DFT results

formula	space group	system	functional	remark	theoretical band gap [eV]	expt.
Te	Pm-3m	-	HSE03	-	0.00	Te (P3121): band gap = 0.33 eV (298 K)
MoPt2Al4	R-3m	lattice parameters set to CrPt2Al4 values	HSE06	-	0.00	-
CO2	P4_2/mnm	pressurized to 2 GPa	HSE06	-	8.50	-
CsAlS2	R-3m	-	WC	-	1.86	-
Ba2HfSTe2Se	Immm	+1.6% biaxial strain parallel to (010)	r2SCAN	-	0.60	-
Lu3As2Se	P-3m1	lattice parameters set to Sc3As2Se values	HSE06	-	0.00	-
Pt2NiAgCo8	P2/m	-	optB88-vdW	-	0.00	-
SnSiP2	I-42d	-	r2SCAN	-	0.00	-
Ni5Au3	Cmmm	-	HSE12s	doubtful: the cell isn't fully relaxed	0.00	-
In6S7	P21/m	-2.25% biaxial strain in the (010) plane	HSE06	-	0.60	unstrained In6S7 (P21/m): band gap = 0.64 eV (single crystal, electrical conductivity and Hall coefficient against temperature)
BaRh3Pb2	P6/mmm	lattice parameters set to BaRh3Sn2 values	HSE12+SOC	-	0.00	-
ZrGe	P6_3/mmc	-	TPSS	-	0.00	ZrGe (Pnma): band gap = 0 eV (metallic, no gap)
MnRh2Al4	P4/mmm	lattice parameters set to MnRh2Cd4 values	vdW-DF2	-	0.00	-
K5H4Cl	R-3m	-	HSE06	-	4.66	-
MgAg2F8	I422	-	HSE06	doubtful: two programs disagree under PBEsol	3.21	-
V2MnGa	Ama2	-	PBEsol	-	0.00	-
CoRu6	R-3m	-	r2SCAN	-	0.00	-
FeAu2In	Pmmm	uniaxial strain ε = -1.5% along [100]	HSE06	doubtful	0.00	-
MgLi2SiS2Se2	Fmm2	-	r2SCAN	-	2.96	-
beta-CuCNS	R3m	-	DSH	-	4.69	optical gap = 3.6 eV (β, p-type, absorption edge at 345 nm, diffuse reflectance)
TaCo	Pmma	-	HSE06	-	0.00	-
Y4Ir7Pb6	Im-3m	lattice parameters set to Y4Ir7Ge6 values	r2SCAN	-	0.00	-
K4NiO4	C2/m	spins alternating (010) planes	HSE06	-	1.55	-
Ti2SiPTe2	P-4m2	-	HSE06	-	0.00	-